formula	space group	system	functional	calculated band gap [eV]	experiment
ordered BaAuAs₀.₅P₀.₅	Amm2	-	DFT-HSE06	0.00	-
aluminum monosulfide	Pnnm	-	DFT-HSE06	2.61	-
Pd3In2S2	R-3m	-	DFT-PBEsol	0.00	-
NaBC	P6₃/mmc	-	M11	5.70	-
SrZrAs₂O₈	C2/m	at p = 8 GPa	vdW-DF-cx	3.74	-
PbCdBr2I2	C2/m	-	evGW0@r²SCAN	4.17	-
Br2ICl	C2/m	+3% biaxial strain in the (001) plane, other dimensions held	GLLB-SC	2.41	-
LuTiN₂	R3̄m	-	DFT-HSE06	0.00	-
RbLi₂BiBr₃Cl₃	P1	(100) biaxial strain, ε = +0.5%	GW (G0W0 from r²SCAN)	5.74	-
Ag₂SnSSe₂	Cmc2₁	-	DFT-r2SCAN	0.26	-
MgZnO2	R3m	-	GW (G0W0 from PBE)	3.41	Mg0.5Zn0.5O (alloy): band gap 4.5 eV (film, metastable solid solution)
K₂CaCdBi₂	P4̄m2	-	HSEsol	0.59	-
W3VSi2C6	P3m1	at 5 GPa	DFT-HSE06	0.00	-
lead(II) oxide	P6₃mc	-	rVV10	1.53	PbO (P4/nmm): band gap 1.94 eV (300 K, optical absorption)
Ba2PbF6	Immm	+0.8% biaxial strain in the (010) plane	LDA (VWN)	4.74	-
ordered Ba₀.₂₅Sr₀.₅Ca₀.₂₅O	Cmmm	(001) biaxial strain, ε = -2.4%	DFT-PBEsol	2.66	-
LuCoPO	P4/nmm	(001) biaxial strain, ε = +0.75%	DFT (LDA)	0.00	-
NbFeP	F4̄3m	-	DFT-HSE06	1.28	-
SrBeAsH	P3m1	-	evGW0@PBEsol	2.40	-
NaTlSe2S	Cm	-	DFT (LDA)	0.57	-
ScGa2	P6/mmm	-	AM05	0.00	-
ScZrN	P-6m2	-	MS1	0.00	-
PoAlGaS4	I-4	-	DFT (LDA)	1.53	-
GaAl₂P₂Sb	I4̄m2	at p = 4 GPa	TM	0.82	-